We ran DFT (LDA) on CdGeO3 ilmenite (R-3) and found that its theoretical bandgap is 1.85 eV.
When KBr (Fm-3m) is measured, the band gap is 7.4 eV (rock salt, mostly low-temperature values). We ran HSE06@PBE on rock-salt KBr and found that its theoretical bandgap is 5.59 eV.
We ran DFT (PBEsol) on copper germanide (Cu₂Ge) (P4/nmm, tetragonal) and found that its theoretical bandgap is 0.00 eV.
We ran GW (G₀W₀@PBE) on scandium aluminum nitride (ScAlN₂) (P3m1, trigonal) (-1.2% biaxial strain in the (0001) plane) and found that its theoretical bandgap is 4.27 eV.
Experimentally, unstrained ZnS (sphalerite, F-43m) has a band gap of 3.6 eV (at Γ). We ran GW (G₀W₀@PBE) on zinc-blende ZnS (+2.4% biaxial strain in the (001) plane) and found that its theoretical bandgap is 3.17 eV.
In experiments on unstrained NaBr (NaCl structure, Fm-3m), the band gap is 7.5 eV. When rock-salt NaBr (Fm-3m) (-1% biaxial strain in the (110) plane) is calculated with SCAN, the theoretical bandgap is 5.00 eV.
As measured, ZnSe0.5Te0.5 (alloy, F-43m) has a band gap of 2.3 eV. We ran DFT (PBE) on Zn₂SeTe (R3m, rhombohedral) and found that its theoretical bandgap is 0.51 eV.
As measured, unstrained AlSb (zincblende, F-43m) has a band gap of 1.6 eV (0 K). We ran DFT (PBEsol) on aluminum antimonide (AlSb) (+1.5% biaxial strain in the (001) plane) and found that its theoretical bandgap is 0.95 eV.
When PbSe (Fm-3m) is measured, the band gap is 0.27 eV (approximate). When rock-salt PbSe (Fm3̄m, cubic) is calculated with DFT (PBE), the theoretical bandgap is 0.42 eV.
We ran GW (G₀W₀@PBE) on GeSi₃ (P3m1, trigonal) (-1.5% uniaxial strain along [0001]) and found that its theoretical bandgap is 0.77 eV.
We ran PBE0@PBE on BAlN₂ (R3̄m, rhombohedral) and found that its theoretical bandgap is 4.68 eV.
Experimentally, unstrained TiH2 (Fm-3m) has a band gap of 0 eV (metallic, no gap). When cubic TiH₂ (-1% biaxial strain in the (001) plane) is calculated with DFT (r2SCAN), the theoretical bandgap is 0.00 eV.
Experimentally, unstrained ZnSe (sphalerite, F-43m) has a band gap of 2.58 eV (at Γ). We ran DFT (PBE) on zinc-blende ZnSe (F-43m) (+1.5% biaxial strain in the (001) plane, other dimensions held) and found that its theoretical bandgap is 1.02 eV.
When Be₄TeSe₃ (P4̄3m, cubic) is calculated with PBE0@PBE, the theoretical bandgap is 3.44 eV.
We ran DFT (r2SCAN) on α-Pt₂Si (-1.5% biaxial strain in the (001) plane) and found that its theoretical bandgap is 0.00 eV.
As measured, unstrained TiAl (phase not stated) has a band gap of 0 eV (metallic, no gap). When gamma-TiAl (P4/mmm) (-2.4% uniaxial strain along [110]) is calculated with DFT (PBE), the theoretical bandgap is 0.00 eV.
In the lab, HfNiSn (F-43m) shows a band gap of 0.49 eV (roughly, above 200 K, from the activation of conduction, on a single crystal). When half-Heusler HfNiSn (F4̄3m, cubic) (+3.6% biaxial strain in the (001) plane) is calculated with DFT (PBEsol) (remark: doubtful: the gap is so narrow that the bands may be crossed or inverted), the theoretical bandgap is 0.13 eV.
We ran DFT (LDA) on B₂AsSb (R3m, rhombohedral) (+3% uniaxial strain along [0001]) and found that its theoretical bandgap is 0.61 eV.
When scandium gallium nitride (ScGaN₂) (P3m1, trigonal) is calculated with B3LYP, the theoretical bandgap is 3.89 eV.
When antifluorite Li₂S is calculated with DFT (r2SCAN), the theoretical bandgap is 3.85 eV.
When YGa2 (P6/mmm) is measured, the band gap is 0 eV (C32, a metal, no gap). We ran vdW-DF-C09 on YGa2 (P6/mmm) and found that its theoretical bandgap is 0.00 eV.
When LaS (Fm-3m) at ambient pressure is measured, the band gap is 0 eV (a metal, no gap). When rock-salt LaS (Fm3̄m, cubic) (at 1 GPa) is calculated with PBE+D3, the theoretical bandgap is 0.00 eV.
When Cd2STe (P3m1) is calculated with PBE0, the theoretical bandgap is 1.40 eV.
We ran DFT (PBE) on Sr4Se3S (Pm-3m) and found that its theoretical bandgap is 2.14 eV.
When antifluorite Li2Se (Fm-3m) is calculated with HSE06@PBE, the theoretical bandgap is 3.79 eV.
When calcium magnesium phosphide (CaMg₂P₂) (P3̄m1, trigonal) is calculated with GW (G₀W₀@PBEsol), the theoretical bandgap is 2.28 eV.
As measured, CdS (P63mc) has a band gap of 2.42 eV (bulk). When greenockite (CdS) is calculated with SCAN, the theoretical bandgap is 1.56 eV.
When layered hexagonal MgMoN₂ is calculated with HSE06@PBE, the theoretical bandgap is 1.34 eV.
As measured, BaF2 (Fm-3m) has a band gap of 11.0 eV (cubic fluorite). We ran GW (G₀W₀@LDA) on cubic BaF₂ and found that its theoretical bandgap is 10.06 eV.
When indium aluminum nitride (In₂AlN₃) (I4̄m2, tetragonal) is calculated with GW (G₀W₀@PBE), the theoretical bandgap is 1.12 eV.
As measured, In0.5Ga0.5N (alloy, wurtzite, P63mc) has a band gap of 1.75 eV (film, 295 K, optical absorption). We ran HSE06@PBE on InGaN2 (P-4m2) (-1.2% uniaxial strain along [001]) and found that its theoretical bandgap is 1.40 eV.
We ran DFT (LDA) on strontium iron arsenide (SrFe₂As₂) (Fmmm, orthorhombic) and found that its theoretical bandgap is 0.00 eV.